[r2SCAN] Al4P2AsSb [Pmm2] (remark: doubtful: it includes the strain energy of another functional's geometry): formation energy = -0.6 eV/atom
[AM05] TaMo4CN4 [P3m1] (remark: doubtful: it includes the strain energy of another functional's geometry): formation energy = -0.6 eV/atom
[BEEF-vdW] CaTaN2 [R-3m]: formation energy = -1.2 eV/atom [experiment: formation enthalpy -643.7 kJ/mol, or -1.668 eV/atom (powder, high-temperature oxide melt drop solution calorimetry)]
[optPBE-vdW] Tl2SBr6 [Fm-3m]: formation energy = -0.7 eV/atom
[PBEsol] Mg2YCu2 [I4/mmm]: formation energy = -0.1 eV/atom
[TPSS] Hf2CuB2 [Cmmm] (remark: doubtful: it includes the strain energy of another functional's geometry): formation energy = -0.7 eV/atom
[r2SCAN] BaPdO3 [P6_3/mmc, no. 194]: formation energy = -1.6 eV/atom
[MACE-MPA-0+D3(BJ) (machine-learned potential)] ScIn3Ga2N6 [P3m1]: formation energy = -0.5 eV/atom
[WC] TaMn4Ru [F-43m, no. 216]: formation energy = -0.2 eV/atom
[MS-PBEl] Ga3AlP2Sb2 [P3m1]: formation energy = -0.3 eV/atom
[PBEsol] Zr3Nb3Ir2 [Pmm2, no. 25]: formation energy = -0.4 eV/atom
[MACE-MPA-0 (machine-learned potential)] SrAgZn2Al [Imm2, no. 44]: formation energy = -0.2 eV/atom
[MS0] Ti2TaC3 [P-3m1, no. 164]: formation energy = -0.8 eV/atom
[mBEEF] WGe2 [I4/mmm, no. 139]: formation energy = 0.0 eV/atom
[r2SCAN] Hf2Ta2CN3 [P3m1, no. 156]: formation energy = -1.4 eV/atom
[rev-vdW-DF2] HgPb2Br4 [C2/m, no. 12]: formation energy = -1.0 eV/atom
[PBEsol] ordered YHf0.75Zr0.25P [C2/m, no. 12]: formation energy = -1.1 eV/atom
[r2SCAN] MgV2Te4 [C2/m, no. 12]: formation energy = -0.7 eV/atom
[HSE06] BaAgAuS2 [Cmme, no. 67]: formation energy = -1.0 eV/atom
[PET-OMat-S+D3(BJ) (machine-learned potential)] ordered Cd0.75Zn0.25S [P-43m, no. 215]: formation energy = -0.7 eV/atom
[HSE06] LiYPtSi [F-43m, no. 216]: formation energy = -0.9 eV/atom
[LDA] ScNiAs [F-43m, no. 216]: formation energy = -1.1 eV/atom
[MACE-MPA-0 (machine-learned potential)] In6P3SbAs2 [Cm]: formation energy = -0.2 eV/atom
[WC] Sc3YAl2N6 [P-3m1, no. 164] (remark: doubtful: it includes the strain energy of another functional's geometry): formation energy = -2.0 eV/atom
[PET-OMat-S (machine-learned potential)] RuCo3Al4 [P4/mmm, no. 123]: formation energy = -0.6 eV/atom
[MS1] Ir3PtAl4 [P4/mmm, no. 123] (remark: doubtful: it includes the strain energy of another functional's geometry): formation energy = -1.0 eV/atom
[RPA@r2SCAN] ZrAg5O3 [P31m, no. 157]: formation energy = -0.8 eV/atom
[AM05] Ga5Sb3Te3 [Pmm2] (remark: doubtful: it includes the strain energy of another functional's geometry): formation energy = -0.2 eV/atom
[r2SCAN] Y3ZnAl2 [P4/mmm, no. 123]: formation energy = -0.5 eV/atom
[HSE06] Hf2WCu [P4/mmm] (remark: doubtful: it includes the strain energy of another functional's geometry): formation energy = 0.0 eV/atom
[PBEsol] Ti3V3C2N4 [P3m1, no. 156]: formation energy = -1.3 eV/atom
[r2SCAN] TaNbSi [Fmmm, no. 69]: formation energy = -0.6 eV/atom